DFT results

Formula; Symmetry; Case; lab value; Method; Remark; Result
Nb6 V1; C2/m, monoclinic; -; -; GFN1-xTB (tight binding); -; volume 17.2 Å³ per atom
Al6 Cr1 Zr1; P4/mmm, tetragonal; -; -; PBEsol+DMFT; -; "largest lasting moment of a d shell in the paramagnet 1.833 μB; largest instantaneous moment of a d shell 2.599 μB"
Co3 Ga4 Pt1; R3, rhombohedral; non-spin-polarized; -; GGA-PBEsol; -; volume 12.7 Å³ per atom
ScBiS3; R3c; -2% biaxial strain in the (0001) plane; -; r²SCAN; doubtful: two programs disagree under PBEsol; hole mass (harmonic mean over directions) 0.981 m_e
Os4Au5; I4/mmm; -; -; GGA-PBEsol; -; "elastic constant C33 388.3 GPa; elastic constant C44 112.3 GPa; Poisson's ratio (Hill average) 0.348; longitudinal speed of sound in a polycrystal 4.134 km/s; transverse speed of sound in a polycrystal 1.997 km/s; elastic Debye temperature 267.1 K"
arsenic(III) fluoride; Ama2, orthorhombic; -; -; HSE06+D3; -; "onset of strong absorption (10 per μm) 7.258 eV; reflectance at 589 nm 3.679 %; refractive index at 589 nm 1.475; extinction coefficient at 589 nm 0.000; refractive index at 193 nm 1.737; extinction coefficient at 193 nm 0.000"
NbB; Pnma; -; NbB (Cmcm): volume = 11.39 Å³/atom (diffraction); rev-vdW-DF2; -; volume 11.4 Å³ per atom
Ir3 Si2; P-3m1, trigonal; (0001)-plane biaxial strain: -2%; -; HSE12s; -; calculated band gap 0.00 eV
Hg2CaGe; Fm-3m; -; -; rev-vdW-DF2; doubtful: the cell is unstable against strain in DFT; "elastic constant C11 46.55 GPa; elastic constant C12 52.14 GPa; elastic constant C44 17.53 GPa"
Ge2 Nb1 Pt2; I4/mmm, tetragonal; -; -; vdW-DF2; -; density of states within about 0.2 eV of the Fermi level 1.063 states/eV per atom
Ga2 Gd9 Zn1; Cmmm, orthorhombic; -; -; GGA-PBEsol; -; bulk modulus 41 GPa
Al6 Co1 Cu2 Ru1; P3m1, trigonal; -; -; WC; -; density of states within about 0.2 eV of the Fermi level 0.349 states/eV per atom